{"compound": "Cd2P2O7", "space_group": "C2/m", "system": "using the Co2P2O7 cell parameters", "method": "evGW@r2SCAN", "calculated lowest direct bandgap [eV]": 7.923}
{"compound": "BaAg2GeSSe3", "space_group": "P1", "method": "HSE06 hybrid DFT", "calculated lowest direct bandgap [eV]": 1.427}
{"compound": "GaO", "space_group": "Immm", "system": "(001) plane strained biaxially by +1.5%", "method": "DD-PBE0", "calculated lowest direct bandgap [eV]": 3.186}
{"compound": "Cd4SSeTe2", "space_group": "P-42m", "system": "+4.5% shear deformation between [001] and [100]", "method": "PBE0", "calculated lowest direct bandgap [eV]": 1.786}
{"compound": "HgCdMg2S3Se", "space_group": "Pm", "method": "HSE06 hybrid DFT", "calculated lowest direct bandgap [eV]": 2.091}
{"compound": "Ga2MgS4", "space_group": "Cmcm", "method": "r2SCAN0", "calculated lowest direct bandgap [eV]": 2.126}
{"compound": "Rb2SrOsO6", "space_group": "Fm-3m", "method": "GGA-PBEsol", "calculated lowest direct bandgap [eV]": 0.979}
{"compound": "WLiRbO4", "space_group": "I-4", "method": "GW (G0W0 from r2SCAN)", "calculated lowest direct bandgap [eV]": 7.150}
{"compound": "TlSbF6", "space_group": "R-3m", "method": "QSGW", "calculated lowest direct bandgap [eV]": 9.235}
{"compound": "Cd3Zn2STe4", "space_group": "Cm", "method": "HISS", "calculated lowest direct bandgap [eV]": 1.988, "harmonic average of the effective mass of holes over crystal directions [m0]": 0.282}
{"compound": "thortveitite (Sc2Si2O7)", "space_group": "C2/m", "method": "HSE06 hybrid DFT", "calculated lowest direct bandgap [eV]": 6.606}
{"compound": "Pt2SnS4Se2", "space_group": "P3m1", "system": "[1-100] axis strained uniaxially by -1.5%", "method": "optB88-vdW", "calculated lowest direct bandgap [eV]": 0.966}
{"compound": "delafossite AlCuO2", "space_group": "R-3m", "method": "HSE06 hybrid DFT", "calculated lowest direct bandgap [eV]": 3.997}
{"compound": "In2Al3As5", "space_group": "I-4m2", "system": "at 4 GPa", "method": "HSE06 hybrid DFT", "calculated lowest direct bandgap [eV]": 1.982}
{"compound": "Cs2PtS2", "space_group": "Immm", "method": "HSE12s+SOC", "calculated lowest direct bandgap [eV]": 2.682, "harmonic average of the effective mass of holes over crystal directions [m0]": 1.101, "modulus of rigidity (Hill average) [GPa]": 17.11, "aggregate Young's modulus Y (VRH) [GPa]": 44.17, "ν_VRH": 0.291, "aggregate compressional wave velocity VP [km s⁻¹]": 3.114}
{"compound": "wurtzite BP", "space_group": "P63mc", "method": "r2SCAN0", "calculated lowest direct bandgap [eV]": 4.437, "expt.": "BP (F-43m): smallest direct gap 4.25 eV (film, photo- and electroreflectance)"}